formula; symmetry; system; theory; remark; result; expt.
tetragonal Fr2VCl5F; I4mm, no. 107; -; r2SCAN+U+rVV10; -; "m*_DOS (electrons) 12 m0; conduction-band effective DOS at 300 K 1e+21 cm^-3; energy separation to the next conduction band of the same spin 0.00 eV; hole mass 8.6 m0; hole DOS effective mass 6.6 m0; effective DOS Nv (T = 300 K) 4.3e+20 cm^-3"; -
orthorhombic BaSr4Ga2; Cmmm, no. 65; -; r²SCAN; -; ρ × λ (worst axis) 52.9 ×10⁻¹⁶ Ω m²; -
tetragonal K5Te3; I4/m, no. 87; -; r2SCAN+rVV10; -; "m*_DOS (electrons) 3.0 m0; conduction-band effective DOS at 300 K 1.3e+20 cm^-3; energy separation between the two lowest conduction bands 3.37 eV; hole mass 4.3 m0; hole DOS effective mass 3.9 m0; effective DOS Nv (T = 300 K) 1.9e+20 cm^-3"; -
B1 cadmium sulfide; -; -; GW (G₀W₀@r2SCAN); -; "calculated smallest direct gap 2.80 eV; Z_VBM 0.77; quasiparticle renormalization factor Z at the CBM 0.81; calculated band gap including spin-orbit coupling 1.36 eV; calculated min. direct gap (incl. SOC) 2.76 eV"; CdS (P63mc): band gap = 2.45 eV (298 K), band gap = 2.42 eV
AcCoAsO6; C2; -; r2SCAN+U; -; "m*_DOS (electrons) 10 m0; conduction-band effective DOS at 300 K 7.9e+20 cm^-3; energy separation to the next conduction band of the same spin 0.19 eV; hole mass 4.6 m0; hole DOS effective mass 4.6 m0; effective DOS Nv (T = 300 K) 2.4e+20 cm^-3"; -
LaAlSn; P-6m2; 119Sn Mössbauer spectrum; r²SCAN; -; "Sn isomer shift δ (vs. CaSnO3 or SnO2) 1.66 mm/s; Sn quadrupole splitting 0.51 mm/s; tin electric field gradient (Vzz) -6.14 ×10²¹ V/m²; Sn-site field-gradient asymmetry parameter 0.00"; -
tetragonal SrPbMn2Cl8; I-4m2, no. 119; -; r2SCAN+U+rVV10 shifted to the HSE06 gap; -; "photon energy at which the direct absorption coefficient reaches 1 μm⁻¹ 4.78 eV; calculated optical absorption onset relative to Eg 0.04 eV; photon energy at which the direct absorption coefficient reaches 10 μm⁻¹ 5.07 eV; direct-transition absorption coefficient α(589 nm) 0.00 per μm; η_max of an ideal 0.5 μm thick solar cell (direct transitions only) 0.0 %"; -
NdYI6; C2; -; r2SCAN+rVV10; 4f levels left out; "E_hull 26 meV/atom; ρ_calc 4.69 g/cm³; formation energy with SOC -1.596 eV/atom"; -
monoclinic La4Ni6Al23; C2/m, no. 12; -; r²SCAN; -; "aluminum 3p occupation number per atom 2.1; occupied Al 3p band center relative to the Fermi level -3.67 eV"; -
monoclinic silicon pyrophosphate; -; -; r2SCAN shifted to the HSE06 gap; -; "refractive index along the b axis at 589 nm 1.59; real part of the refractive index for E ∥ c at 589 nm 1.60; refractive index for 589 nm light polarised parallel to the a-axis 1.61"; -
V2Te2O9; P21/c; -; r²SCAN; -; "average partial charge on vanadium by Bader partitioning 2.30 e; average partial charge on tellurium by Bader partitioning 2.50 e; average partial charge on oxygen by Bader partitioning -1.07 e"; -
Co2MnAl; Fm-3m; -; r²SCAN; -; "400–700 nm absorption cross section per volume of a sphere in water in the small-particle limit 7.4 μm²/μm³; 700–1350 nm absorption cross section per volume of a sphere in water in the small-particle limit 5.6 μm²/μm³"; -
monoclinic K2ThCl8; C2/m, no. 12; -; r2SCAN+rVV10; -; "pressure coefficient of the band gap dE_g/dP -139 meV/GPa; calculated hydrostatic deformation potential of the gap (dE_g/dlnV) 1.05 eV; calculated change in the smallest direct energy gap per unit volumetric strain 1.05 eV; incompressibility K 7.6 GPa"; -
BaTaF7; P21/m; -; r2SCAN shifted to the HSE06 gap; -; "zero-frequency electronic refractive index 1.55; clamped-ion dielectric permittivity ε(∞) 2.41; refractive index at 589 nm 1.56; static electronic birefringence 0.013; Δn at 589 nm 0.014; constringence 80"; -
monoclinic NaCaBe2(BO3)2F; Cc, no. 9; -; r2SCAN + SOC; -; "spin-splitting energy ΔE (VB) 0.00 meV; spin splitting of the conduction band 0.00 meV"; -
orthorhombic Cs2P3; Fddd, no. 70; -; r2SCAN+rVV10; -; "conduction-band effective mass along a 0.91 m0; electron effective mass along [001] 2.2 m0; electron effective mass along [010] 2.4 m0"; -
monoclinic Na2NpO3; C2/m, no. 12; -; HSE06; -; calculated E_gap 3.34 eV; -
orthorhombic Ti3Ga2Al; Cmmm, no. 65; -; r²SCAN; -; ρ × λ (worst axis) 12.4 ×10⁻¹⁶ Ω m²; -
rhombohedral ordered K0.75Na0.25TlBr2; R-3m, no. 166; -; r2SCAN+rVV10; -; calculated band gap including spin-orbit coupling 3.24 eV; -
tetragonal Ba5Pt2Sn; I4/mcm, no. 140; -; r²SCAN; -; total spin mag. moment incl. SO coupling 0.25 μB per formula unit; -
monoclinic K2UPu2S6; C2/m, no. 12; -; HSE06; -; calculated E_gap 2.30 eV; -
GaAmTeO6; P-31c; -; r²SCAN; -; "oxygen 2p occupation number per atom 4.9; band center ε_2p − E_VBM of occupied O states -4.13 eV"; -
monoclinic LiPa5S8; C2, no. 5; -; r²SCAN; -; ρ × λ (worst axis) 166 ×10⁻¹⁶ Ω m²; -
monoclinic V3Ir7; C2/m, no. 12; -; r²SCAN; -; minimum vanadium–iridium bond distance d_min 2.62 Å; -
Ba5Te4Se; Immm; -; r2SCAN+rVV10; -; volume per atom 41.7 A^3/atom; -
monoclinic RbAgPaTe3; P21/m, no. 11; -; r2SCAN+rVV10; -; "electron effective mass along [010] 13 m0; electron effective mass at 4° from the a axis 21 m0"; -
C5H5Cs; Pnma; -; r2SCAN+rVV10; -; "B/G 3.16; longitudinal wave velocity 2.73 km/s; shear wave velocity 1.29 km/s; Debye sound velocity vD 1.45 km/s; θD 188 K; minimum lattice thermal conductivity 0.56 W/m-K"; -
Pt4Cu15Au; P4/mmm; -; r²SCAN; -; "400–700 nm absorption cross section per volume of a sphere in water in the small-particle limit 19 μm²/μm³; 700–1350 nm absorption cross section per volume of a sphere in water in the small-particle limit 4.1 μm²/μm³"; -
tetragonal YPd2Cu; I4/mmm, no. 139; -; r²SCAN; -; "optical dielectric constant (real part, 633 nm) 3.3; imaginary permittivity ε″ at 633 nm 16"; -
monoclinic Ag2Sn; C2/m, no. 12; -; r²SCAN; -; "optical dielectric constant (real part, 633 nm) -19; imaginary permittivity ε″ at 633 nm 17"; -
trigonal Cs2SrMnBr6; P-3m1, no. 164; -; r2SCAN+U+rVV10 shifted to the HSE06 gap; -; "photon energy at which the direct absorption coefficient reaches 1 μm⁻¹ 5.19 eV; calculated optical absorption onset relative to Eg 0.58 eV; photon energy at which the direct absorption coefficient reaches 10 μm⁻¹ 5.63 eV; direct-transition absorption coefficient α(589 nm) 0.00 per μm; η_max of an ideal 0.5 μm thick solar cell (direct transitions only) 0.0 %"; -
HfTa2Te6; C2/m; -; HSE06; -; maximum magnitude of the atomic-sphere moment μ(Ta) 0.44 Bohr magnetons; -